Calculations on TlGa5Te8 (I-4m2, tetragonal) with HSE06 hybrid DFT yield a calculated VBM–CBM gap of 1.17 eV. With Boltzmann equation in the hybrid HSE06, we obtain for MnCl2 (Fd-3m, cubic) (temperature: 300) a HSE06 mean relative line width of the phonon modes at 300 K from the Peierls-Boltzmann equation of 4.80 % and a coherence fraction κC/κL at 300 K (HSE06, BTE) of 12.00 %. With r²SCAN+rVV10, we obtain for the (21-31) surface of FrPbAt3 (R-3c) a surface energy per unit area of 0.24 J/m². With AMSET without the carriers' screening of phonons (r²SCAN's bands fitted to HSE06's, with spin-orbit coupling), we obtain for MgCd2ZnSb4 (Pc) (temperature: 600, bands: hse06, carriers: holes, doping: 19) a hole mobility at 600 K (AMSET) of 88 cm²/Vs, a second-best-axis μp at 600 K computed with AMSET of 53 cm²/Vs, a polar optical phonon (POP) fraction of intrinsic hole scattering at 600 K of 97 %, a polar optical phonon scattering rate of holes in the pure crystal at 600 K of 52.2 per ps, a hole mobility at p = 10¹⁹ cm⁻³ and 600 K (AMSET) of 79 cm²/Vs and a hole conductivity σp from AMSET (10¹⁹ holes/cm³, 600 K) of 126 S/cm. With r²SCAN+rVV10, we obtain for Cs3Rb5(SH)4I4 (R3m) a bulk modulus K of 13 GPa. Calculations on CsInAs4 (C2) (temperature: 600, bands: hse06, carriers: electrons, doping: 19) with strained cells' levels (r²SCAN, without spin-orbit coupling) yield an electron deformation potential of 2.1 eV. With phonons at Γ and the response to a field (r²SCAN+rVV10), we obtain for gamma′-GaSe (R-3m, rhombohedral) (temperature: 900, bands: hse06, carriers: holes, doping: 19) a static permittivity entered in the AMSET transport calculation of 9.0 and an effective polar optical phonon energy of 31 meV. Calculations on NaLiMnBi3 (P4/nmm, tetragonal) with r²SCAN+rVV10 yield a heat of formation of -0.24 eV atom⁻¹. With HSE06 hybrid DFT, we obtain for wurtzite BeTe (P63mc, hexagonal) (temperature: 300) a lattice thermal cond. κ_latt ∥ c (T = 300 K, HSE06, Boltzmann eq.) of 65.28 W m⁻¹ K⁻¹. With r2SCAN meta-GGA, we obtain for Tl2BiSb (Fm-3m, cubic) a magnetic moment per atom of 0.00 μ_B/atom. Calculations on a (100)-oriented Tc5Si3 surface (I4/mcm, tetragonal) with GGA-PBEsol yield a work function of 4.58 eV. Calculations on a (20-1)-oriented Cs3TaSb8 surface (C2, monoclinic) with r²SCAN+rVV10 yield a surface energy per unit area of 0.16 J/m². Calculations on TaNiB2 (C2/m, monoclinic) with GGA-PBEsol yield a ρ of 11.50 g/cc, an energy relative to competing phases of 19 meV atom⁻¹ and a DOS at EF of 0.39 per eV per atom. Experiment gives TaNiB2 (phase not stated) a density of 10.1 g/cm³. With r²SCAN's bands fitted to HSE06's (with spin-orbit coupling), we obtain for LiCu2TaTe4 (P-42m, tetragonal) (temperature: 600, bands: hse06, carriers: holes, doping: 19) an electronic band gap used (HSE06 hybrid functional, spin-orbit effects included) of 1.57 eV. With r2SCAN meta-GGA, we obtain for the (130) surface of TiNbRu2 (Cmmm) a surface energy per unit area of 2.37 J/m². With r²SCAN+rVV10, we obtain for PdIn (Pm-3m, cubic) a heat of formation of -0.58 eV atom⁻¹. As measured, it has a formation enthalpy of -122.8 kJ/mol, or -0.6364 eV/atom (powder, 320 K, liquid-tin solution calorimetry).